Simulation summary

- tetragonal Al2 Bi1 Sb1 (I-42d), (101)-oriented surface, outermost layer half a layer of Bi, subsurface Al, from the bulk band edges: r2SCAN+rVV10 ionization potential (IP) 4.55 eV
- delafossite YCuO2 (R-3m), (01-12)-oriented surface, outermost layer O, subsurface YCu, from the bulk band edges: HSE06 hybrid DFT ionization potential (IP) 5.37 eV
- tetragonal Cl4 Gd1 Li1 (I4_1/a), (101)-oriented surface, outermost layer Cl, subsurface Li, from the bulk band edges: r2SCAN meta-GGA ionization potential (IP) 8.14 eV
- Sr2CuTeO6 (I4/m), (100) surface, ending in 2 O over Sr2CuTeO2, from the bulk band edges: HSE06 hybrid DFT ionization potential (IP) 7.29 eV
- CuAlTeSe (I212121), (101) surface, ending in Cu over Te, from the bulk band edges: r2SCAN meta-GGA ionization potential (IP) 5.03 eV
- rhombohedral F6 Rh1 Zn1 (R-3), (0001)-oriented surface, outermost layer 3 F, subsurface Rh, from the bulk band edges: HSE06 hybrid DFT ionization potential (IP) 10.26 eV
- cubic SrSnO3 (Pm-3m), (110) surface, ending in half a plane of O over SrSnO, from the bulk band edges: HSE06 hybrid DFT ionization potential (IP) 7.26 eV [experimental value: SrSnO3 (Pnma): ionisation energy 7.923 eV (film, 11 nm, in situ UPS)]
- rhombohedral Cd1 Ga1 P1 S1 (R3m), (11-20)-oriented surface, outermost layer Cd1 Ga1 P1 S1, subsurface Cd1 Ga1 P1 S1, from the bulk band edges: r2SCAN meta-GGA ionization potential (IP) 5.75 eV
- orthorhombic Al1 Lu1 O3 (Imma), (130)-oriented surface, outermost layer half a layer of LuO, subsurface O, from the bulk band edges: HSE06 hybrid DFT ionization potential (IP) 7.07 eV
- nowackiite (Cu6Zn3As4S12), (10-11)-oriented surface, outermost layer Zn, subsurface As (out of AsS), S (out of ZnS) and AsS, from the bulk band edges: HSE06 hybrid DFT ionization potential (IP) 5.02 eV
- trigonal F6 Nb1 Rb2 (P-3m1), (10-10)-oriented surface, outermost layer RbF, subsurface 2 F, from the bulk band edges: r2SCAN meta-GGA ionization potential (IP) 2.40 eV
- triclinic Mo2 Ru1 S4 (P-1), (001)-oriented surface, outermost layer S, subsurface S and Ru, from the bulk band edges: HSE06 hybrid DFT ionization potential (IP) 5.80 eV
- monoclinic O6 Th1 Ti2 (C2/c), (110)-oriented surface, outermost layer O, subsurface O and ThTiO, from the bulk band edges: HSE06 hybrid DFT ionization potential (IP) 7.55 eV
- tetragonal Hg2 Mg3 Se5 (I-4m2), (001)-oriented surface, outermost layer half a layer of Hg, subsurface Se and Hg, from the bulk band edges: r2SCAN+rVV10 ionization potential (IP) 5.60 eV
- Ag2GeTeS2 (Imm2), (100) surface, ending in Ag2GeTeS2 over Ag2GeTeS2, from the bulk band edges: r2SCAN+rVV10 ionization potential (IP) 5.26 eV
- Ca2TaN3 (Cmc21), (100) surface, ending in Ca over N, from the bulk band edges: r2SCAN meta-GGA ionization potential (IP) 3.16 eV
- orthorhombic As1 Ca1 P1 Sr1 Zn1 (Cmc2_1), (010)-oriented surface, outermost layer Sr, subsurface As, from the bulk band edges: r2SCAN meta-GGA ionization potential (IP) 2.86 eV
- orthorhombic Cr1 S3 Th1 (Pnma), (100)-oriented surface, outermost layer 2 S, subsurface Th and S, from the bulk band edges: r2SCAN meta-GGA ionization potential (IP) 4.39 eV
- triclinic Br1 Lu1 Mo1 O4 (P-1), (001)-oriented surface, outermost layer O, subsurface Br and Mo, from the bulk band edges: r2SCAN meta-GGA ionization potential (IP) 8.33 eV
- tetragonal Al1 Cu2 Ga1 Te4 (I-42m), (101)-oriented surface, outermost layer Te, subsurface Cu, Te and Al, from the bulk band edges: r2SCAN+rVV10 ionization potential (IP) 5.37 eV
- zircon-type TmVO4, (100)-oriented surface, outermost layer O, subsurface TmVO2, from the bulk band edges: HSE06 hybrid DFT (remark: 4f levels left out) ionization potential (IP) 8.80 eV
- Nb2Pd3S8 (Pbam), (100) surface, ending in S over Pd, S, S, Nb and S, from the bulk band edges: r2SCAN meta-GGA ionization potential (IP) 5.70 eV
- AgInAl4Te8 (C2), (100) surface, ending in Te (out of AlTe2) over AlTe (out of AlTe2) and Te, from the bulk band edges: HSE06 hybrid DFT ionization potential (IP) 5.77 eV
- Ba3P3N7 (P2/c), (100) surface, ending in half a plane of Ba over N, from the bulk band edges: HSE06 hybrid DFT ionization potential (IP) 3.16 eV
- monoclinic Ca2 N3 V1 (C2/c), (001)-oriented surface, outermost layer N, subsurface Ca, from the bulk band edges: HSE06 hybrid DFT ionization potential (IP) 5.10 eV
- 9R-CsNiF3, (10-10)-oriented surface, outermost layer 0.5 Cs (out of Cs3Ni3F), subsurface half a layer of F, 0.5 F (out of 2 F), half a layer of F, CsNi1.5 (out of Cs3Ni3F), F, half a layer of F, 1.5 F (out of 2 F), 2 F, half a layer of F, Cs2Ni3F0.5 (out of Cs3Ni3F) and F, from the bulk band edges: r2SCAN+U ionization potential (IP) 6.49 eV
- orthorhombic Fe2 S2 Tl1 (Cmcm), (041)-oriented surface, outermost layer half a layer of Tl, subsurface S, from the bulk band edges: r2SCAN meta-GGA ionization potential (IP) 3.87 eV
- orthorhombic ZnGeN2 (Pna2_1), (100)-oriented surface, outermost layer ZnGeN2, subsurface ZnGeN2, from the bulk band edges: HSE06 hybrid DFT ionization potential (IP) 6.63 eV
- orthorhombic Ga2 O4 Sr1 (Ama2), (010)-oriented surface, outermost layer Sr2O2, subsurface Ga2O2, from the bulk band edges: r2SCAN meta-GGA ionization potential (IP) 5.66 eV
- double perovskite Ca2CoWO6, (001)-oriented surface, outermost layer 2 O, subsurface CoW, from the bulk band edges: HSE06 hybrid DFT ionization potential (IP) 6.58 eV
- monoclinic Ga3 In1 N4 (Cm), (11-1)-oriented surface, outermost layer InGaN2, subsurface Ga2N2, from the bulk band edges: r2SCAN meta-GGA ionization potential (IP) 5.12 eV
- monoclinic Ca6 P1 Sb3 (P2_1/c), (010)-oriented surface, outermost layer Ca, subsurface Ca and CaSb, from the bulk band edges: HSE06 hybrid DFT ionization potential (IP) 3.16 eV